Calculated properties

At the r²SCAN level, Ti2Sc2C (space group P-3m1, #164) (remark: the magnetic order is undecided) shows a maximum on-site magnetic moment of 0.40 μB, a μ0M of 0.00 T, a spin polarization ratio at the Fermi energy (absolute value) of 0.0 % and a FM stabilisation energy against the most favourable competing order of -1 meV per magnetic atom.

At the r²SCAN+U level, VFe3O7 (space group R3m, #160) shows a maximum on-site magnetic moment of 3.85 μB, a μ0M of 0.00 T and a FM stabilisation energy against the most favourable competing order of -153.5 meV per magnetic atom.

According to r²SCAN, OsFePbSrO6 (space group P1, #1) has a maximum on-site magnetic moment of 3.82 μB and a μ0M of 0.00 T.

At the r²SCAN+rVV10 level, CuBaSi2O6 (space group P4/mmm, #123) shows a maximum on-site magnetic moment of 0.67 μB, a μ0M of 0.00 T and a FM stabilisation energy against the most favourable competing order of -8 meV per magnetic atom.

According to r²SCAN, USb2 (space group P4/nmm) has a maximum on-site magnetic moment of 2.30 μB, a μ0M of 0.00 T, a spin polarization ratio at the Fermi energy (absolute value) of 0.0 % and a FM stabilisation energy against the most favourable competing order of -42 meV per magnetic atom. When it is measured, the ordered moment is 1.9 μB (ZrSiS type, for U).

At the r²SCAN level, MnCu4In (space group F-43m) shows a maximum on-site magnetic moment of 4.21 μB, a μ0M of 0.59 T, a spin polarization ratio at the Fermi energy (absolute value) of 30 % and a FM stabilisation energy against the most favourable competing order of 68.6 meV per magnetic atom. Measurements on MnCu4In (P63mc) find an ordered moment of 4.5 μB (for Mn, at 22 K, by neutron diffraction).

At the r²SCAN+U level, LiMoF4 (space group Pbcn) shows a maximum on-site magnetic moment of 1.70 μB, a μ0M of 0.00 T and a FM stabilisation energy against the most favourable competing order of -1 meV per magnetic atom.

According to r²SCAN, OsFeBa2O6 (space group P63mc, #186) has a maximum on-site magnetic moment of 3.69 μB, a μ0M of 0.17 T and a FM stabilisation energy against the most favourable competing order of 20 meV per magnetic atom.

According to r²SCAN+rVV10, SnTl2MnPo4 (space group I-42m, #121) has a maximum on-site magnetic moment of 4.44 μB, a μ0M of 0.00 T and a FM stabilisation energy against the most favourable competing order of -19 meV per magnetic atom.

According to r²SCAN, U2GeN2 (space group I4/mmm) (remark: the magnetic order is undecided) has a maximum on-site magnetic moment of 1.25 μB, a μ0M of 0.00 T, a spin polarization ratio at the Fermi energy (absolute value) of 0.0 % and a FM stabilisation energy against the most favourable competing order of -1 meV per magnetic atom.

At the r²SCAN level, AlMnAu2 (space group Pmma, #51) shows a maximum on-site magnetic moment of 4.18 μB, a μ0M of 0.00 T, a spin polarization ratio at the Fermi energy (absolute value) of 0.0 % and a FM stabilisation energy against the most favourable competing order of -11 meV per magnetic atom. As measured, AlMnAu2 (Fm-3m) has a saturation magnetisation of 0.406 T (low temperature, T to 0 K).

According to r²SCAN+rVV10, Eu2SiS4 (space group P21, #4) has a maximum on-site magnetic moment of 6.86 μB, a μ0M of 1.00 T and a FM stabilisation energy against the most favourable competing order of 3 meV per magnetic atom.

According to GGA-PBE, Gd6S11 (space group C2, #5) has a maximum on-site magnetic moment of 6.89 μB, a μ0M of 0.00 T and a FM stabilisation energy against the most favourable competing order of -3 meV per magnetic atom.

According to r²SCAN, GdPd2Ga3 (space group P6/mmm) has a maximum on-site magnetic moment of 7.09 μB, a μ0M of 0.00 T, a spin polarization ratio at the Fermi energy (absolute value) of 0.0 % and a FM stabilisation energy against the most favourable competing order of -3 meV per magnetic atom.

At the GGA-PBE level, Fe2Ba4S4I5 (space group I4/m, #87) shows a maximum on-site magnetic moment of 2.44 μB, a μ0M of 0.02 T and a FM stabilisation energy against the most favourable competing order of -172 meV per magnetic atom.

According to r²SCAN, Re2Ba3O9 (space group R-3m, #166) (remark: the magnetic order is undecided) has a maximum on-site magnetic moment of 0.37 μB, a μ0M of 0.12 T, a spin polarization ratio at the Fermi energy (absolute value) of 65 % and a FM stabilisation energy against the most favourable competing order of 0.0 meV per magnetic atom.

According to r²SCAN, GaMnLa (space group P-62m, #189) (remark: the magnetic order is undecided) has a maximum on-site magnetic moment of 4.21 μB, a μ0M of 0.00 T, a spin polarization ratio at the Fermi energy (absolute value) of 0.0 % and a FM stabilisation energy against the most favourable competing order of -152.6 meV per magnetic atom.

At the r²SCAN level, MnSc2Si2 (space group P4/mbm, #127) shows a maximum on-site magnetic moment of 3.46 μB, a μ0M of 0.00 T, a spin polarization ratio at the Fermi energy (absolute value) of 0.0 % and a FM stabilisation energy against the most favourable competing order of -98 meV per magnetic atom.

At the r²SCAN level, HfEuO3 (space group Pnma, #62) shows a maximum on-site magnetic moment of 6.71 μB, a μ0M of 0.00 T and a FM stabilisation energy against the most favourable competing order of -1 meV per magnetic atom.

According to r²SCAN+rVV10, FeKCl4 (space group I41/a, #88) has a maximum on-site magnetic moment of 3.80 μB, a μ0M of 0.00 T and a FM stabilisation energy against the most favourable competing order of -3 meV per magnetic atom.

According to r²SCAN+U, CrNiLa2O6 (space group P-1, #2) has a maximum on-site magnetic moment of 1.74 μB and a FM stabilisation energy against the most favourable competing order of 9 meV per magnetic atom.

According to r²SCAN, MoMnF6 (space group R-3, #148) has a maximum on-site magnetic moment of 4.14 μB and a μ0M of 0.00 T.

According to r²SCAN+U, VUBa2O6 (space group Fm-3m, #225) (remark: the magnetic order is undecided) has a maximum on-site magnetic moment of 1.51 μB, a μ0M of 0.24 T and a FM stabilisation energy against the most favourable competing order of 0.0 meV per magnetic atom.

At the r²SCAN level, Mn2CdTe4 (space group Fd-3m, #227) shows a maximum on-site magnetic moment of 4.15 μB, a μ0M of 0.45 T, a spin polarization ratio at the Fermi energy (absolute value) of 100 % and a FM stabilisation energy against the most favourable competing order of 69 meV per magnetic atom.